- Fe2NiSi (P4/mmm): MS1 near-Fermi-level density of states (DOS, window half-width ≈ 0.2 eV) 0.478 states/eV per atom, Fermi-surface average of vF 2.999 10⁵ m/s, spin polarization around the Fermi energy -2.14 %, largest local magnetic moment (spin contribution) 2.204 Bohr magnetons
- Ca4PS2Cl (I4/mmm): r²SCAN average volume per atom 23.9 A^3/atom
- SrAgCoF6 (Cc): PBE+U largest local magnetic moment (spin contribution) 3.240 Bohr magnetons
- Pt5Au (P4/mmm): GGA-PBEsol near-Fermi-level density of states (DOS, window half-width ≈ 0.2 eV) 1.450 states/eV per atom
- LaRuGeSi (P21/m): LDA theoretical energy band gap 0.00 eV
- TiAg (Imma): HSE12s net spin moment 1.04 μB/atom
- VCrIr10 (Imm2): PET-OMat-S (machine-learned potential) Voigt–Reuss–Hill shear modulus 158.3 GPa, E_VRH 409.1 GPa, Poisson's ratio (Voigt–Reuss–Hill average) 0.292, polycrystalline longitudinal sound velocity 5.220 km s⁻¹, polycrystalline transverse sound velocity 2.827 km s⁻¹, θD from the mean sound velocity 388.3 K
- Y5Ti3N8 (R-3m), +1.6% uniaxial strain along [1-100], other dimensions held: HSE theoretical energy band gap 0.00 eV
- In2GaAl2Sb5 (I-4m2): r²SCAN electron band mass 0.06 mₑ
- Sc4In3N7 (I4/mmm), I4/mmm order with 57% unlike pairs: GGA-PBEsol average volume per atom 11.8 A^3/atom
- ZnSnP2 (Aem2): r²SCAN density 4.512 g/cm3, nearest-neighbor distance averaged over all atoms 2.400 Å, cell parameter a 8.001 Å, b 8.010 Å, unit-cell edge length c 11.30 Å, Sn-site bond length averaged over the 4 nearest neighbours 2.525 Å [experimental value: ZnSnP2 (chalcopyrite, I-42d): density 4.53 g/cm³ (from lattice constants)]
- Ta3Cr2 (I4/mmm), on the lattice of V3Cr2: r²SCAN+rVV10 near-Fermi-level density of states (DOS, window half-width ≈ 0.2 eV) 0.697 states/eV per atom
- ZnSnS3 (R-3): LDA (remark: doubtful: it includes the strain energy of another functional's geometry) heat of formation -0.57 eV per atom
- Be3HgTe4 (P-43m): SCAN harmonic average of the effective mass of holes over crystal directions 0.247 mₑ
- Na2Ni3O4 (Immm): LDA average volume per atom 9.8 A^3/atom
- Zr4HfSiN2 (P-6m2): HSE12s near-Fermi-level density of states (DOS, window half-width ≈ 0.2 eV) 0.520 states/eV per atom
- ScPb2TaO6 (P21/c): r²SCAN+rVV10 (remark: doubtful: it includes the strain energy of another functional's geometry) energy relative to the Fm-3m phase -25.83 meV/atom
- Zn2P2O7 (P21/c): HSE theoretical energy band gap 5.97 eV
- FeAu8 (I4/mmm): SevenNet-0 (machine-learned potential) heat of formation 0.07 eV per atom
- UPdAs2 (P4/nmm): HISS near-Fermi-level density of states (DOS, window half-width ≈ 0.2 eV) 0.331 states/eV per atom, spin polarization around the Fermi energy 41.97 %, largest local magnetic moment (spin contribution) 1.881 Bohr magnetons [experimental value: ordered moment 1.69 μB (for U, at 8.7 K, by neutron diffraction)]
- Cu2AgSb (P4/mmm): PET-OMat-S (machine-learned potential) average volume per atom 16.5 A^3/atom
- C9H7P3 (P-1): PBE0 theoretical energy band gap 2.28 eV
- scheelite-type RbReO4, +3% biaxial strain in the (100) plane: PET-MAD-S 1.6 (machine-learned potential) strain energy per atom 2.757 meV/atom, average of the two in-plane principal stresses (tension taken as positive) 0.780 GPa
- ordered MnS0.5Se0.5 (I41/amd), on the lattice of Mg2SSe: GGA-PBEsol net spin moment 2.33 μB/atom
- Os2Au5Si (Pbam): optB86b-vdW (remark: doubtful: it includes the strain energy of another functional's geometry) heat of formation 0.31 eV per atom
- Ca3Ag2Sn (P4/mmm): HSE heat of formation -0.41 eV per atom
- Mo2AsN (Pmm2): OFR2 heat of formation -0.19 eV per atom
- MoTlF6 (Fm-3m): HSE largest local magnetic moment (spin contribution) 0.882 Bohr magnetons
- La5ZnPb3 (P63/mcm), +1.6% biaxial strain in the (0001) plane: HSE theoretical energy band gap 0.00 eV
- LiPd2In (Fm-3m): GGA-PBEsol average volume per atom 15.2 A^3/atom
- HgCdSTe (R3m), -2% biaxial strain in the (0001) plane: GGA-PBEsol theoretical energy band gap 0.00 eV
- BaPbIrGe2 (I4mm): GGA-PBEsol frequency of the lowest Γ-point optical mode (negative values denote imaginary frequencies) 60.65 1/cm